First-principles data

Q: What does PBEsol give for an atomically thin sheet of cadmium diiodide (CdI2)?
A: The calculated smallest direct gap is 2.671 eV.

Task: estimate the PBE result for Sr2ZrGeO6 (space group #225).
Answer: density 5.654 g/cm³, mean distance to the nearest neighbour 2.119 Å, lattice constant a 7.995 Å and mean distance from the Zr site to its 6 nearest neighbours 2.076 Å

Q: What does PBEsol give for ordered In0.5Ga1.5O3 (space group #146) (-2% (0001) biaxial strain)?
A: The energy relative to the unstrained cell is 11.97 meV/atom and the mean in-plane stress, positive in tension is -8.920 GPa.

Task: estimate the PET-OMat-S (machine-learned potential) result for LiAu2Sb2 (space group I4/mmm).
Answer: volume 25.3 Å³/atom

Q: What does PBEsol give for ordered TaAs0.5P0.5 (space group #44) (+1.6% (100) biaxial strain)?
A: The volume is 16.6 Å³/atom.

Task: estimate the LDA result for Cs2Sn2Cl5Br (space group #65).
Answer: hole mass (harmonic mean over directions) 0.057 m_e

Task: estimate the B3LYP result for In3AlP4 (space group P3m1).
Answer: calculated band gap 2.31 eV
Experiment gives In3AlP4 (alloy, P63mc) a band gap of 2.05 eV (nanostructure, 300 K, cathodoluminescence).

Task: estimate the PBE result for Ge4HfSnO8 (space group P2/m) (remark: doubtful).
Answer: hole mass (harmonic mean over directions) 0.946 m_e

Q: What does PBEsol give for Sr2MnN2F2 (space group #139) (external pressure of 10 GPa)?
A: The volume is 12.7 Å³/atom.

Task: estimate the PBE result for NaBaIn2GaP4 (space group #111) (-1.5% [001] uniaxial strain).
Answer: mean transverse strain 0.479 %

Q: What does RPBE give for spinel cadmium selenochromite (space group #227)?
A: The magnetic moment is 0.86 μB/atom.
As measured, CdCr2Se4 (Fd-3m) has a saturation moment per atom of 0.8571 μB (powder, SQUID magnetometry at low temperature).

Q: What does revPBE give for GaBSb2 (space group R3m)?
A: The density of states within about 0.2 eV of the Fermi level is 0.052 states/eV per atom.